First-principles data

Q: What does DFT-PBEsol give for PtCuGaZn [F-43m]?
A: The E_form is -0.4 eV per atom.

Task: estimate the DFT-PBEsol result for Li4SiGeS6 [P1] (remark: doubtful).
Answer: m_h* (harmonic average over directions) 0.877 m_0

Q: What does DFT-r2SCAN give for tetragonal Ni3PtFe2Mn4 [P4mm] (remark: doubtful: it relaxed to a cell whose proportions differ from the given one's by over 8%)?
A: The D(E) averaged from about 0.2 eV below to about 0.2 eV above E_F is 0.619 states/eV per atom, the degree of spin polarisation around E_F is -55.12 % and the largest single-site spin moment (m_max) is 3.721 Bohr magnetons.

Q: What does DFT-PBEsol give for orthorhombic Zn4La [Cmcm] (applied [001]–[100] shear of +5.4%)?
A: The D(E) averaged from about 0.2 eV below to about 0.2 eV above E_F is 0.627 states/eV per atom, the E(ε) − E(0) is 8.519 meV per atom and the σ_shear is 2.599 GPa.

Task: estimate the PET-OMat-S (machine-learned potential) result for tetragonal SnGa3Zn4Sr2 [P-4m2] (under biaxial strain of -1.2% in the (110) plane).
Answer: mean atomic volume 22 Å³ per atom

Q: What does DFT-PBEsol give for rhombohedral AlBiCl6 [R-3]?
A: The E_form is -1.2 eV per atom.

Q: What does DFT-r2SCAN give for tetragonal InAcOSe2 [P4/nmm] (constrained to the AcInOS2 lattice)?
A: The theoretical E_gap is 0.8 eV.

Task: estimate the M06-HF result for monoclinic SnZnCu2S2Se2 [C2].
Answer: theoretical minimum direct energy gap 6.385 eV

Q: What does DFT-r2SCAN give for monoclinic Al6CuRu2 [C2/m] (+1.2% uniaxial strain parallel to [100])?
A: The unit-cell edge length a is 9.057 Å, the b-axis lattice constant is 3.126 Å, the c lattice constant is 9.386 Å, the crystallographic density D_x is 5.700 g cm⁻³, the average distance from each atom to its closest neighbor is 2.573 Å and the shortest Al–neighbor distance in the first coordination shell is 2.552 Å.

Task: estimate the DFT-PBEsol result for monoclinic Fe2PdTe4 [C2/m] (ferromagnetic alignment).
Answer: largest single-site spin moment (m_max) 1.102 Bohr magnetons, D(E) averaged from about 0.4 eV below to about 0.4 eV above E_F 0.827 states/eV per atom and degree of spin polarisation around E_F -25.69 %

Q: What does DFT (LDA) give for cubic CuIr [Pm-3m]?
A: The D(E) averaged from about 0.2 eV below to about 0.2 eV above E_F is 1.643 states/eV per atom, the average Fermi velocity is 3.302 10⁵ m/s and the largest single-site spin moment (m_max) is 0.000 Bohr magnetons.

Q: What does HSEsol give for monoclinic LiRbH2Br2Cl2 [C2]?
A: The theoretical minimum direct energy gap is 5.568 eV.

Q: What does DFT-HSE06 give for Ca2Nb2SnGe [Cmcm]?
A: The theoretical E_gap is 0.0 eV.

Task: estimate the DFT-r2SCAN result for tetragonal Ga4Zn2ZrHf [I4/mmm] (+1% (110) biaxial strain, out-of-plane dimension fixed).
Answer: D(E) averaged from about 0.2 eV below to about 0.2 eV above E_F 0.247 states/eV per atom, E(ε) − E(0) 2.651 meV per atom and ⟨σ_∥⟩ (tension positive) 2.720 GPa

Task: estimate the B1WC result for orthorhombic InGaPAs [Pmm2] (under an applied pressure of 1 GPa).
Answer: theoretical minimum direct energy gap 1.193 eV

Task: estimate the DFT-PBEsol result for cubic InPd [Pm-3m] (under biaxial strain of +2.4% in the (110) plane).
Answer: D(E) averaged from about 0.2 eV below to about 0.2 eV above E_F 0.360 states/eV per atom, average Fermi velocity 9.802 10⁵ m/s, E(ε) − E(0) 9.332 meV per atom and ⟨σ_∥⟩ (tension positive) 3.896 GPa

Q: What does DFT-HSE06 give for rhombohedral Zn5MgS4Te2 [R3]?
A: The mean atomic volume is 23 Å³ per atom.

Q: What does revPBE0 give for rhombohedral TiMn2ZnO6 [R3] (+1.5% (0001) biaxial strain, out-of-plane dimension fixed)?
A: The net magnetization is 0.2 Bohr magnetons per atom.

Task: estimate the PBEsol+DMFT result for orthorhombic Co2IrW [Cmcm] (under biaxial strain of -0.8% in the (010) plane).
Answer: maximum long-time d-shell magnetic moment in the paramagnetic phase 0.241 Bohr magnetons, max. instantaneous d moment 1.461 Bohr magnetons and ratio of the quasiparticle effective mass to the band mass 1.406

Task: estimate the GW (G0W0 from HSE06) result for Hf2Ni2GaBi [P-4m2] (on the lattice of Hf2Pt2GaBi).
Answer: theoretical minimum direct energy gap 0.559 eV

Task: estimate the PBEsol+DMFT result for orthorhombic AlFe14Mn [Cmmm] (+0.5% uniaxial strain parallel to [001]).
Answer: theoretical E_gap 0.0 eV

Q: What does DFT-PBEsol give for trigonal SnPb5Se6 [P-3m1] (under biaxial strain of +1% in the (11-20) plane)?
A: The E(ε) − E(0) is 1.650 meV per atom and the ⟨σ_∥⟩ (tension positive) is 0.963 GPa.

Q: What does LAK give for trigonal CdPb5SeTe5 [P3m1] (constrained to the Pb5ZnSeTe5 lattice)?
A: The m_h* (harmonic average over directions) is 0.316 m_0.

Task: estimate the OFR2 result for monoclinic In3GaN2Sb2 [Pm] (+2.4% uniaxial strain parallel to [001]) (remark: doubtful: the average over energy may be far from the value at the Fermi level itself, and can even change the other way).
Answer: D(E) averaged from about 0.2 eV below to about 0.2 eV above E_F 0.335 states/eV per atom

Task: estimate the DFT-HSE06 result for Nb2Co3Al [P4/mmm].
Answer: D(E) averaged from about 0.2 eV below to about 0.2 eV above E_F 0.448 states/eV per atom

Q: What does DFT-r2SCAN give for tetragonal SnZrSi2O8 [I-4] (under biaxial strain of -1.5% in the (001) plane)?
A: The photon energy at which the absorption coefficient reaches 10 μm⁻¹ is 4.681 eV, the optical reflectance for 589 nm light is 11.53 %, the real part of the complex refractive index at 589 nm is 2.028, the imaginary part of the refractive index at 589 nm is 0.000, the real part of the complex refractive index at 193 nm is 2.334 and the imaginary part of the refractive index at 193 nm is 0.444.

Task: estimate the PBEsol+SOC result for tetragonal ZnFe2Si [P4/mmm] (+4.5% uniaxial strain parallel to [001]).
Answer: net magnetization 0.4 Bohr magnetons per atom

Task: estimate the DFT-PBEsol result for Cr3Re4 [I4/mmm].
Answer: D(E) averaged from about 0.2 eV below to about 0.2 eV above E_F 1.097 states/eV per atom

Task: estimate the DFT-PBEsol result for trigonal FeCo [P-3m1] (remark: not the ground state).
Answer: mean atomic volume 10 Å³ per atom
Experimentally, FeCo (Pm-3m) has a volume of 11.66 Å³/atom (diffraction).

Q: What does DFT-HSE06 give for tetragonal ZnNa2SiSe4 [I-42m]?
A: The theoretical minimum direct energy gap is 2.504 eV and the 50th-percentile optical transition energy is 7.016 eV.

Q: What does WC give for cubic CoTiSi [F-43m]?
A: The D(E) averaged from about 0.2 eV below to about 0.2 eV above E_F is 1.895 states/eV per atom and the average Fermi velocity is 1.494 10⁵ m/s.

Q: What does DFT-PBEsol give for orthorhombic Al3BP4 [Amm2]?
A: The E_form is -0.4 eV per atom.